Simulation summary

monoclinic PbIn2Br2I2 (C2/m) by r²SCAN => length of lattice vector a 16.14 Å, lattice constant b 4.470 Å, lattice parameter c 8.228 Å, crystallographic density D_x 5.160 g/cc, mean nearest-neighbour (NN) spacing 3.175 Å, conventional unit-cell parameter β 112.8 degrees
trigonal TiHfSe2Te2 (P-3m1), +1.5% axial strain in the [11-20] direction by r²SCAN+D3(BJ) => length of lattice vector a 3.756 Å, lattice parameter c 12.70 Å, crystallographic density D_x 6.785 g/cc, mean nearest-neighbour (NN) spacing 2.716 Å, d_min(Hf–first shell) 2.841 Å, largest Hf–ligand distance in the first coordination shell 2.850 Å
orthorhombic-I ZrO2 by r²SCAN => length of lattice vector a 5.099 Å, lattice constant b 10.09 Å, lattice parameter c 5.270 Å, crystallographic density D_x 6.035 g/cc, mean nearest-neighbour (NN) spacing 2.086 Å, mean bond length at the Zr site for 7-fold coordination 2.163 Å [measured: a = 10.086, b = 5.261, c = 5.091 Å (powder, time-of-flight neutron diffraction, on the paper's own axes); ZrO2 (phase not stated): density 5.8 g/cm³ (fused material)]
orthorhombic NbTaK2O6 (Imm2) by r²SCAN => length of lattice vector a 5.675 Å, lattice constant b 7.960 Å, lattice parameter c 5.687 Å, crystallographic density D_x 5.793 g/cc, mean nearest-neighbour (NN) spacing 2.095 Å, d_min(O–first shell) 1.907 Å